Calculated properties

Task: estimate the BLYP result for wakefieldite (yttrium vanadate).
Answer: static εr 12.8
Measurements on it find a static permittivity of 11.03 (polycrystal, microwave TE01δ resonator).